Calculated properties

In the lab, unstrained RuGe (B20 cubic, P213) shows a band gap of 0.15 eV (ceramic, electrical resistivity). At the DFT (LDA) level, B20 RuGe (space group P213) (+1% [111] uniaxial strain) (remark: doubtful: the gap is so narrow that the bands may be crossed or inverted) shows a theoretical smallest direct gap of 0.213 eV.
According to hybrid DFT (HSE06), monoclinic CaLaLiS3 (space group C2/m) has a theoretical smallest direct gap of 2.788 eV.
At the HISS level, trigonal CaInSiH (space group P3m1) shows a theoretical smallest direct gap of 1.933 eV, a hole mass (harmonic mean over directions) of 0.911 m_e, a shear modulus (Hill average) of 34.46 GPa, a Young's modulus (Hill average) of 83.75 GPa, an elastic constant C11 of 133.2 GPa and an elastic constant C12 of 43.87 GPa.
According to hybrid DFT (HSE06), K2Li2SeTe (space group P4mm) (-1.2% uniaxial strain along [110]) has a theoretical smallest direct gap of 3.231 eV, an energy relative to the unstrained cell of 0.511 meV/atom and a uniaxial stress, positive in tension of -0.505 GPa.
At the DFT (LDA) level, rhombohedral La2TeH4 (space group R-3m) shows a theoretical smallest direct gap of 1.899 eV.
At the GW (G0W0@r²SCAN) level, rhombohedral Ga5P4Sb (space group R3m) (external pressure of 6 GPa) (remark: doubtful) shows a theoretical smallest direct gap of 0.932 eV.
According to PBEsol0, rhombohedral CdHg6S7 (space group R3m) has a theoretical smallest direct gap of 1.060 eV.
In the lab, Cd2ZnSe3 (alloy, P63mc) shows a band gap of 1.99 eV (295 K, photoluminescence). At the HISS+SOC level, Cd2ZnSe3 (space group P3m1) shows a theoretical smallest direct gap of 1.836 eV.